DFT results

Calculations on MgCu4S5 in I-4 with PET-MAD-S 1.6 (machine-learned potential) yield a softest optical mode frequency at q = 0 (negative if unstable) of 89.13 cm⁻¹.
With DFT (PBEsol), we obtain for MgCd2ZnO4 in P3m1 an enthalpy of formation of -1.50 eV per atom.
With DFT (PBEsol), we obtain for NiCo2B in Pnma (+2.25% isotropic strain within the (001) plane) a net magnetization of 0.62 μB/atom.
With r2SCAN meta-GGA, we obtain for V7MnO12F4 in Amm2 a net magnetization of 0.58 μB/atom.
With revPBE, we obtain for barium indium niobate in P4/mmm (remark: doubtful) an electron band mass of 0.46 m₀.
Calculations on In4BP5 in Cm with PET-OMAD-S (machine-learned potential) yield an enthalpy of formation of -0.09 eV per atom.
With r2SCAN meta-GGA, we obtain for Pb2ZrSiO6 in Amm2 an enthalpy of formation of -2.50 eV per atom.
As measured, unstrained ZnSe (P63mc) has a volume of 22.39 Å³/atom (diffraction). Calculations on wurtzite zinc selenide in P63mc (+0.5% [0001] uniaxial strain) with DFT (PBEsol) yield a volume of 22.4 Å^3/atom.